zirconium chromium antimonide (Zr$_{6}$CrSb$_{2}$) (P$\bar{6}$2m) (-1% uniaxial strain along [1-100]) was studied in PBEsol+DMFT, where its largest lasting moment of a d shell in the paramagnet equals 0.485 μB, its largest instantaneous moment of a d shell equals 2.090 μB and its mass enhancement of the quasiparticles equals 1.089.
barium yttrium silver selenide (BaYAgSe$_{3}$) (Cmcm) (+1% biaxial strain in the (001) plane) was studied in DFT-PBEsol, where its volume equals 26.4 Å³ per atom. As measured, unstrained BaYAgSe3 (Cmcm) has a volume of 26.36 Å³/atom (diffraction).